compound & space group & system & measured & theory & volume [Å³ per atom] \\
\hline
MgSiO3 & Pbca & - & volume 10.41 Å³/atom (diffraction) & DFT (r2SCAN) & 10 \\
magnesite (MgCO$_3$) & - & - & volume 9.31 Å³/atom (diffraction) & DFT (r2SCAN) & 9 \\
Sr$_3$Ir$_2$O$_7$ & No. 13 & - & - & DFT (r2SCAN) & 13 \\
MnSi$_2$ & No. 123 & - & - & OFR2 & 13 \\
NaBa$_8$Zn$_7$As$_8$F$_8$ & No. 119 & - & - & r²SCANh & 22 \\
Co$_3$Ni$_7$ & No. 12 & - & - & DFT (r2SCAN) & 11 \\
Bi$_6$WO$_{12}$ & No. 148 & - & - & r²SCAN+rVV10 & 15 \\
La3AgSn3 & C2/m & - & - & DFT (r2SCAN) & 30 \\
Mg$_2$Ag$_5$Sn & No. 123 & - & - & DFT (r2SCAN) & 18 \\
Cs$_2$MnF$_5$ & No. 123 & - & - & r²SCAN+U & 22 \\
MgPt2Ga2 & Pmmn & - & - & DFT (r2SCAN) & 17 \\
Ni$_6$O$_7$ & No. 148 & - & - & DFT (r2SCAN) & 9 \\
CuSe$_3$Br & No. 53 & - & volume 24.80 Å³/atom (diffraction) & r²SCAN+rVV10 & 25 \\
SrHfO$_3$ & No. 148 & - & - & DFT (r2SCAN) & 15 \\
NiIr$_3$ & No. 139 & - & - & DFT (r2SCAN) & 13 \\
La$_8$Cu$_7$AsO$_{24}$ & No. 221 & - & - & r²SCAN+U & 11 \\
double perovskite Ba$_2$CaIrO$_6$ & - & - & volume 14.63 Å³/atom (298 K, diffraction) & DFT (r2SCAN) & 15 \\
ScCuGa$_5$ & No. 123 & - & - & DFT (r2SCAN) & 17 \\
LaCrO3 & Pnma & - & volume 11.68 Å³/atom (11 K, diffraction) & hybrid DFT (HSE06) & 12 \\
Sr$_2$BiV$_3$O$_{11}$ & No. 2 & - & - & r²SCAN+U & 14 \\
ReMnIr$_6$ & No. 187 & - & - & DFT (r2SCAN) & 14 \\
K$_2$TiSi$_3$O$_9$ & No. 146 & - & volume 14.32 Å³/atom (diffraction) & DFT (r2SCAN) & 14 \\
Ag$_7$Cd$_4$PdGe$_4$S$_{16}$ & No. 1 & - & - & r²SCANh & 23 \\
OsVTe3 & P21/m & - & - & r²SCAN+rVV10 & 26 \\
MnF$_3$ & No. 15 & - & volume 12.55 Å³/atom (diffraction) & r²SCAN+U & 13 \\
Fe$_5$Co & No. 65 & - & - & DFT (r2SCAN) & 12 \\
BaSr2In6O12 & P-6 & - & - & DFT (r2SCAN) & 14 \\
BaZnOSe & No. 186 & - & - & DFT (r2SCAN) & 23 \\
AgHg$_2$AlSe$_4$ & No. 121 & - & - & DFT (r2SCAN) & 27 \\
AgBrF$_5$ & No. 2 & - & - & r²SCAN+D4 & 16 \\
Bi$_{15}$Sc$_{16}$TcO$_{48}$ & No. 146 & - & - & DFT (r2SCAN) & 14 \\
Y6RhBi2 & P-62m & no spin & - & DFT (r2SCAN) & 28 \\